beta-Ge3N4 in P63/m by MACE-MPA-0 (machine-learned potential) (remark: without LO-TO splitting) -> maximum zone-center phonon frequency (no LO-TO splitting) 810 cm⁻¹ [experiment: Ge3N4 (Fd-3m): highest zone-centre phonon 856 cm⁻¹ (powder, Raman spectroscopy)]
FeHf2NbO8 in Cmm2, No. 35 by DFT (PBEsol) (remark: doubtful) -> electron effective mass m* 1.82 mₑ
Sn7Si in P3m1, No. 156, -1.5% (0001) biaxial strain by DFT (PBEsol) -> cell volume per atom 32 Å^3/atom
Na2KAlF6 in Fm-3m by DFT (PBEsol) -> calculated electronic band gap 5.3 eV
SrSe2 in I4/mcm by DFT (PBEsol) -> bulk modulus 47 GPa
MgZn3S4 in Pm-3m, No. 221, 7.5 GPa by PBE+D3(BJ) (remark: doubtful) -> average DOS within approximately ±0.2 eV of the Fermi level 0.072 states/eV per atom
Ga3ScAl2N6 in P31m, No. 157 by DFT (PBEsol) -> lattice parameter a 5.583 Å, cell parameter along the c axis 5.105 Å, theoretical density 4.725 g/cc, average nearest-neighbour interatomic distance 1.928 Å, minimum first-shell coordination distance d_min of Al 1.882 Å, longest Al bond length in the first coordination shell 1.902 Å
VSnAs2Cl2 in P2/m, No. 10 by rVV10 -> ΔEf -0.5 eV per atom